Calculated properties

| formula | symmetry | functional | remark | result | experiment |
|---|---|---|---|---|---|
| Al6MoO12 | No. 148 | HSE06 hybrid DFT | - | calculated least direct gap 3.83 eV; calculated band gap with spin-orbit coupling 3.74 eV | - |
| chalcopyrite MgGeP2 | - | HSE06 hybrid DFT | - | calculated least direct gap 2.11 eV; calculated band gap with spin-orbit coupling 2.10 eV; density 2.99 g/cm³; energy above competing phases 3 meV/atom | MgGeP2 (sphalerite, F-43m): band gap = 2.0 eV, density = 2.92 g/cm³ (298 K, X-ray) |
| CsBiMo2O8 | No. 13 | HSE06 hybrid DFT | - | calculated least direct gap 3.55 eV | - |
| KAlSb4 | No. 62 | HSE06 hybrid DFT | - | calculated least direct gap 0.71 eV | - |
| SnTe | No. 62 | HSE06 hybrid DFT | - | calculated least direct gap 0.72 eV | SnTe (rock salt, Fm-3m): band gap = 0.18 eV |
| Cu3MgAs4O14 | No. 1 | r2SCAN+U | - | calculated least direct gap 2.49 eV | - |
| Ba2ZnWO6 | Fm-3m | HSE06 hybrid DFT | - | calculated least direct gap 4.56 eV; calculated band gap with spin-orbit coupling 4.46 eV | - |
| Th2(CN2)N2 | P-3m1 | HSE06 hybrid DFT | - | calculated least direct gap 3.11 eV; density 7.76 g/cm³; energy above competing phases -175 meV/atom | - |
| Cs2Ti5O11 | No. 12 | r2SCANh | - | calculated least direct gap 4.43 eV; calculated band gap with spin-orbit coupling 4.39 eV; density 4.03 g/cm³; energy above competing phases 0 meV/atom | - |
| Cu2MgSiSe2S2 | No. 31 | HSE06+D3 | - | calculated least direct gap 2.63 eV; density 4.25 g/cm³; energy above competing phases 23 meV/atom | - |
| Hg6Si2O7 | No. 12 | HSE06 hybrid DFT | - | calculated least direct gap 2.76 eV | - |
| CuHg2AlTe4 | Pmn21 | HSE06 hybrid DFT | - | calculated least direct gap 1.01 eV; calculated band gap with spin-orbit coupling 0.76 eV; density 6.66 g/cm³; energy above competing phases 11 meV/atom | - |
| schafarzikite-type NiSb2O4 | - | r2SCAN+U | - | calculated least direct gap 2.44 eV; calculated band gap with spin-orbit coupling 2.42 eV | - |
| HgCd2Te3 | No. 9 | B3LYP | - | calculated least direct gap 0.92 eV; density 5.99 g/cm³; energy above competing phases 3 meV/atom | - |
| P4O3 | No. 62 | HSE06+D3 | - | calculated least direct gap 2.94 eV; density 2.35 g/cm³; energy above competing phases 323 meV/atom | - |
| BaTe3 | No. 113 | HSE06 hybrid DFT | - | calculated least direct gap 1.59 eV | - |
| 3R-CuSCN | - | HSE06 hybrid DFT | - | calculated least direct gap 3.67 eV; density 2.81 g/cm³; energy above competing phases 257 meV/atom | CuSCN (phase not stated): density = 2843 kg/m³, or 2.843 g/cm³ (298 K); CuSCN (rhombohedral beta-CuSCN, R3m): smallest direct gap = 3.84 eV (film, UV-vis absorption) |
| Zn3CrO6 | P-1 | HSE06 hybrid DFT | - | calculated least direct gap 2.48 eV | - |
| Zn2SeS | P-4m2 | HSE06 hybrid DFT | - | calculated least direct gap 2.76 eV | - |
| K5Li3Ti8O8(AsO4)8 | P1 | r2SCANh | - | calculated least direct gap 4.61 eV; calculated band gap with spin-orbit coupling 4.61 eV; density 3.32 g/cm³; energy above competing phases 15 meV/atom | - |
| Ca3SnTe4 | R-3m | r2SCAN+rVV10 | - | calculated least direct gap 1.71 eV | - |
| YSc(BO3)2 | No. 148 | HSE06 hybrid DFT | - | calculated least direct gap 6.60 eV; calculated band gap with spin-orbit coupling 6.60 eV; density 3.83 g/cm³; energy above competing phases 13 meV/atom | - |
| Li2Ge2O5 | No. 37 | HSE06 hybrid DFT | - | calculated least direct gap 5.50 eV; calculated band gap with spin-orbit coupling 5.35 eV; density 3.49 g/cm³; energy above competing phases -1 meV/atom | - |
| ZnAlON | Pmn21 | r2SCAN meta-GGA | - | calculated least direct gap 2.71 eV | - |
| α-KNO3 | - | HSE06+D3 | - | calculated least direct gap 5.10 eV; density 2.17 g/cm³; energy above competing phases -140 meV/atom | density = 2.1 g/cm³ (298 K) |
| Ga2SiTe | I-42d | HSEsol | - | calculated least direct gap 1.46 eV; calculated band gap with spin-orbit coupling 1.17 eV; density 4.86 g/cm³; energy above competing phases 29 meV/atom | - |
| scheelite-type SmAsO4 | - | HSE06 hybrid DFT | 4f levels left out | calculated least direct gap 6.24 eV; calculated band gap with spin-orbit coupling 6.23 eV | - |
| AlSiAs | R3m | HSE06 hybrid DFT | - | calculated least direct gap 2.21 eV | - |
| SrMnS2 | No. 62 | HSE06 hybrid DFT | - | calculated least direct gap 3.26 eV | - |
| thiospinel ZnCr2S4 | - | HSE06 hybrid DFT | - | calculated least direct gap 1.81 eV | - |
| In2AlN3 | Cmc21 | HSEsol | - | calculated least direct gap 2.14 eV; calculated band gap with spin-orbit coupling 2.14 eV; density 6.24 g/cm³; energy above competing phases 10 meV/atom | - |
| SrCdS2 | Pnma | HSE06 hybrid DFT | - | calculated least direct gap 2.69 eV | - |